With PBEsol, we obtain for HfZrN₂O (space group Cm, monoclinic) (remark: doubtful) a mean electron effective mass of 1.64 electron masses.

When unstrained MgS (rock salt, Fm-3m) is measured, the static permittivity is 11. With PBEsol, we obtain for rock-salt MgS (space group Fm3̄m, cubic) (-1% biaxial strain parallel to (001)) a static dielectric constant of 14.2.

Calculations on Ba₂ZrTiO₆ (space group P4mm, tetragonal) with MACE-MPA-0 (machine-learned potential) yield a volume of 14.5 Å³ per atom.

Calculations on CoNiGeSi (space group Pmn2₁, orthorhombic) (under uniaxial strain of -2.25% in the [100] direction) with PBE yield a longest distance from Si to its first shell of neighbours of 2.722 Å.

In experiments on TiSe2 (P-3m1), the volume is 21.60 Å³/atom (diffraction). With rev-vdW-DF2, we obtain for 1T-TiSe₂ a volume of 21.4 Å³ per atom.

Calculations on Mg₃Cd₃S₅Se (space group P3m1, trigonal) with PBEsol yield a hole mass (harmonic mean over directions) of 0.511 m_e.

With PET-OMAD-S (machine-learned potential), we obtain for GeSb₂Se₄ (space group I4̄m2, tetragonal) (P = 3 GPa) a volume of 24.1 Å³ per atom.

With rev-vdW-DF2, we obtain for Ni2Bi2S3Se3 (space group R3) a volume of 22.1 Å³ per atom.

With SevenNet-l3i5 (machine-learned potential), we obtain for Cu2Co3Ni3 (space group P4mm) a formation energy of 0.03 eV per atom.

With PBE+D3, we obtain for AgCuSnSe₃ (space group Cm, monoclinic) (remark: doubtful) a density of states within about 0.2 eV of the Fermi level of 0.105 states/eV per atom.

With PBE+D3(BJ), we obtain for TaSe₂ (space group P6₃/mmc, hexagonal) (remark: without LO-TO splitting) a highest zone-center phonon frequency of 264 cm⁻¹.

With HSE06, we obtain for AlInO₃ (space group R3̄c, rhombohedral) (in the unit cell of ScInO₃) a theoretical smallest direct gap of 2.570 eV.